NaAuO (Cmme, no. 67)
functional: MACE-MPA-0 (machine-learned potential)
lowest optical phonon at the zone centre (negative if imaginary): -55.66 cm⁻¹

nickel dibromide (R$\bar{3}$m, no. 166), +2.4% isotropic strain within the (0001) plane
functional: PBE+D3(BJ)
largest spin moment on one atom: 1.375 μB
energy relative to the unstrained cell: 7.922 meV/atom
mean in-plane stress, positive in tension: 2.293 GPa
experimental value: unstrained NiBr2 (CdCl2 type, R-3m): ordered moment = 2 μB (for Ni)

HgZnTe$_2$ (R3m, no. 160)
functional: Stillinger-Weber (force field)
energy relative to the P3m1 order with 33% unlike pairs: -0.010 meV/atom

IrMoO$_4$ (Cmmm, no. 65), at a pressure of 15 GPa
functional: LDA
remark: not the ground state
density of states at the Fermi level: 0.553 states/eV per atom
spin polarisation near the Fermi level: 29.84 %
largest spin moment on one atom: 0.259 μB

SnPb$_2$Se$_2$Te (Immm, no. 71)
functional: MACE-MPA-0 (machine-learned potential)
remark: without LO-TO splitting
highest zone-center phonon frequency: 121 cm⁻¹

β-trisilicon tetranitride, at a pressure of 8 GPa
functional: non-SCC DFTB (tight binding)
lowest optical phonon at the zone centre (negative if imaginary): 120.2 cm⁻¹

LiAgTaNbO$_6$ (C2, no. 5)
functional: HSE06@PBE
computed smallest direct gap: 4.670 eV

wurtz-stannite Li$_2$CdSnS$_4$, +3.6% (001) biaxial strain, out-of-plane dimension fixed
functional: LDA
hole mass (harmonic mean over directions): 0.571 m_e

cubic LaAlO3 (Pm-3m), +3% uniaxial strain along [110], other dimensions held
functional: PBE
mean distance to the nearest neighbour: 2.075 Å
shortest distance from La to its first shell of neighbours: 2.695 Å
longest distance from La to its first shell of neighbours: 2.775 Å

rutile germanium oxide, at a pressure of 9 GPa
functional: PBEsol+D3(BJ)
remark: without LO-TO splitting
highest zone-center phonon frequency: 898 cm⁻¹
experimental value: GeO2 (rutile-type, P42/mnm) at ambient pressure: highest zone-centre phonon = 873 cm⁻¹ (300 K, micro-Raman spectroscopy)

HFeO2 (P-1)
functional: revTPSS
net magnetic moment: 0.00 μB per atom

Pd$_2$SiGe (Pmc2$_1$, no. 26)
functional: SevenNet-0 (machine-learned potential)
formation energy: -0.51 eV per atom

AgMg (R$\bar{3}$m, no. 166)
functional: EAM (force field)
remark: doubtful: it relaxed to a cell whose proportions differ from the given one's by over 8%
lowest optical phonon at the zone centre (negative if imaginary): 91.78 cm⁻¹

GeSi$_7$ (P$\bar{4}$3m, no. 215), -2% uniaxial strain parallel to [111]
functional: PBE
lattice constant a: 5.475 Å
density: 2.724 g/cm³
mean distance to the nearest neighbour: 2.352 Å
shortest distance from Ge to its first shell of neighbours: 2.382 Å
longest distance from Ge to its first shell of neighbours: 2.404 Å
mean transverse strain: 0.353 %

aluminium nitride (Pa$\bar{3}$, no. 205)
functional: MACE-MPA-0 (machine-learned potential)
volume: 10.1 Å³ per atom
experimental value: AlN (P63mc): volume = 10.43 Å³/atom (diffraction)

V$_2$CSi (R$\bar{3}$m, no. 166), cell parameters taken from Nb$_2$CSi
functional: PBE
density of states within about 0.2 eV of the Fermi level: 1.089 states/eV per atom
mean Fermi velocity: 2.754 10⁵ m/s

Al$_4$SbPAs$_2$ (Pm, no. 6), uniaxially strained by +1.5% along [001], zero transverse strain
functional: PET-MAD-S 1.6 (machine-learned potential)
lowest optical phonon at the zone centre (negative if imaginary): 60.47 cm⁻¹

Co4Fe3NdO12 (P1, No. 1)
functional: PBE+U
volume: 10.6 Å³ per atom

Ga$_2$AsSb (Pmm2, no. 25)
functional: PBEsol
remark: doubtful
density of states within about 0.2 eV of the Fermi level: 0.356 states/eV per atom
mean Fermi velocity: 10.43 10⁵ m/s

Cs$_3$PtF$_5$ (P4/mbm, no. 127)
functional: MACE-MPA-0 (machine-learned potential)
lowest optical phonon at the zone centre (negative if imaginary): -46.27 cm⁻¹

wurtzite boron nitride, uniaxially strained by +2% along [1$\bar{1}$00], zero transverse strain
functional: r2SCAN
computed band gap: 5.74 eV
experimental value: unstrained BN (phase not stated): band gap = 5.8 eV (298 K)

NaLaZr$_2$O$_6$ (Pmma, no. 51), +2.4% isotropic strain within the (010) plane
functional: PBE
energy relative to the unstrained cell: 14.05 meV/atom
mean in-plane stress, positive in tension: 6.687 GPa

anatase titanium(IV) oxide (I4$_1$/amd, no. 141)
functional: AM05
mean electron effective mass: 0.56 electron masses
experimental value: electron mass = 1 m_e (anatase, approximate)

GeSi$_3$ (P3m1, no. 156)
functional: MACE-MPA-0 (machine-learned potential)
volume: 21.2 Å³ per atom

Mg$_2$CdZnS$_4$ (P3m1, no. 156)
functional: PBEsol
remark: without LO-TO splitting
highest zone-center phonon frequency: 372 cm⁻¹

WSnSi (Cmcm)
functional: LDA
formation energy: 0.12 eV per atom

In7AlP7As (Pm)
functional: PBEsol
volume: 25.0 Å³ per atom

cubic barium yttrium tantalate
functional: PBE
mean electronic relative permittivity: 4.607
long-wavelength refractive index (mean over directions): 2.146
birefringence (extraordinary less ordinary index): 0.000

In2GaPAs2 (Imm2), +1% biaxial strain in the (100) plane
functional: PBE
lattice constant a: 4.176 Å
lattice constant b: 4.265 Å
lattice constant c: 18.13 Å
density: 4.939 g/cm³
mean distance to the nearest neighbour: 2.564 Å
shortest distance from As to its first shell of neighbours: 2.539 Å

PbSiCSn (P3m1, no. 156)
functional: PET-MAD-S 1.6 (machine-learned potential)
elastic constant C44: 3.16 GPa

SrSi$_6$N$_8$ (Imm2, no. 44)
functional: PBEsol
lattice constant a: 7.888 Å
lattice constant b: 9.301 Å
lattice constant c: 4.813 Å
density: 3.463 g/cm³
mean distance to the nearest neighbour: 1.780 Å
experimental value: a = 7.855, b = 9.26, c = 4.801 Å (single crystal, single-crystal X-ray diffraction, on the paper's own axes)

W2CoSi (F-43m)
functional: RPBE
net magnetic moment: 0.23 μB per atom